Calculated properties

When SSeSnZn [#156] (+3% isotropic strain within the (0001) plane) is calculated with GW (G₀W₀@PBEsol), the calculated band gap is 1.0 eV.
We ran r2SCAN on Cr3As [Pm-3n] and found that its lattice constant a is 4.535 Å, its density is 8.222 g/cm³ and its mean distance to the nearest neighbour is 2.334 Å.
When K5PtCuO2 [P4/mmm] (on the lattice of K5PtAuO2) is calculated with r2SCAN, the mean distance to the nearest neighbour is 2.554 Å and the mean distance from the Cu site to its 12 nearest neighbours is 3.746 Å.
We ran HSE06 on AuIn₂ [#225] ([001], [110] shear strain component = +5.4%) and found that its calculated band gap is 0.0 eV. As measured, unstrained AuIn2 (Fm-3m) has a band gap of 0 eV (a metal, no gap).